DFT results

Compound  Space group  Case  observed  Theory  Remark  Volume per atom [Å³ per atom]
monoclinic Ru₃Ni₃Ge₂Si₂  Cm, no. 8  under biaxial strain of -0.5% in the (010) plane  -  GGA-PBEsol  -  13.5
tetragonal europium diselenide (EuSe₂)  I4/mmm, no. 139  -  -  MACE-MPA-0 (machine-learned potential)  -  25.5
rhombohedral Sn₂Ge₂Pb₃  R3m, no. 160  -  -  GGA-PBEsol  -  33.8
tetragonal BaCaMnO₄  I4mm, no. 107  -  -  HSE06 hybrid DFT  -  13.2
IrCo5  P-62m  -  -  PET-OMat-S (machine-learned potential)  -  11.5
tetragonal RuPd₃Ge₂Si₂  P4mm, no. 99  under biaxial strain of +1.5% in the (001) plane  -  MACE-MPA-0 (machine-learned potential)  -  15.0
monoclinic Ba₂YBiO₂Te₃  Cm, no. 8  -  -  r2SCAN meta-GGA  -  30.1
tetragonal MgNa₂SnS₄  I4̄, no. 82  -  -  GGA-PBEsol  -  25.1
ThBi  Imma  -  -  r2SCAN meta-GGA  -  30.8
USbBi  P4/nmm  +1.2% biaxial strain in the (001) plane  -  r2SCAN meta-GGA  doubtful: the cell isn't fully relaxed  29.8
tetragonal lead(II) titanate  -  -  volume = 12.62 Å³/atom (298 K, diffraction)  HSE06 hybrid DFT  -  13.6
tetragonal K₂ZrCl₄Br₂  I4/m, no. 87  -  -  TM  -  28.4
tetragonal V₄Os₃Co  P4/mmm, no. 123  -  -  GGA-PBEsol  -  12.9
Hg4Cd2SeTe5  Cm  -  -  GGA-PBEsol  -  33.5
BNH5I  Cmc21  -  -  r²SCAN+D3(BJ)  -  12.3
PtTiNb2S8  P3m1  at 1.5 GPa  -  rev-vdW-DF2  -  18.4